ordered Mg0.5Zn0.5Se (space group R-3m), at 0.5 GPa by PBE => volume 20.0 Å³ per atom
Nb2Cr2CN (space group P4mm), -3% uniaxial strain along [100] by r²SCAN => volume 11.1 Å³ per atom
W2TiVO8 (space group Immm), biaxial ε∥ = -2.4%, (001) plane by PBE (remark: not the ground state) => volume 10.5 Å³ per atom
Ta (space group Im-3m) by PBEsol => volume 17.7 Å³ per atom; vs measured: volume 18.01 Å³/atom (diffraction)